Compound & Symmetry & System & Theory & Volume [Å³ per atom] & lab value \\
\hline
C54 titanium digermanide & - & +0.5% (001) biaxial strain & MS-PBEl & 16 & unstrained TiGe2 (Fddd): volume = 15.97 Å³/atom (diffraction) \\
MoV$_{2}$W & #225 & - & optB86b-vdW & 14 & - \\